Formula	Space group	System	Method	Result	experiment
monoclinic Ag8Zn2Ga	No. 12	-	RPBE	adsorption energy of O by RPBE 0.65 eV	-
trigonal Lu8Y7SbO24	No. 164	-	r²SCAN0	calculated band gap 4.00 eV	-
tetragonal MgHgZn2Se4	No. 121	copper in an interstitial position (Cu_i)	r²SCAN+rVV10	volume that one added Cu atom takes up 17.5 Å³; change of the cell's net moment with one Cu atom added 0.00 μB	-
petedunnite (CaZnSi2O6)	C2/c	-	an estimate of Ce³⁺'s light (r²SCAN+U ΔSCF and a learned potential's force constants, scaled to measurement)	estimated energy of Ce³⁺'s 5d-4f emission 3.52 eV	-
hexagonal NdPdAs(10-12) slab	No. 194	-	DFT (r2SCAN)	work function 3.32 eV	-
monoclinic Pb2WO5(20-1) slab	No. 12	against: InP	HSE06, as a correction to r²SCAN+U	ionisation energy by HSE06 6.90 eV; electron affinity by HSE06 2.91 eV	-
monoclinic RbCrV2O7	No. 13	-	r²SCAN+rVV10	density 4.34 g/cm³; energy above competing phases -9 meV/atom; cohesive energy 5.69 eV/atom	-
rhombohedral Ga2S3	No. 166	-	r²SCAN+D4	volume 18.9 Å³/atom	Ga2S3 (Cc): volume = 21.34 Å³/atom (294 K, diffraction)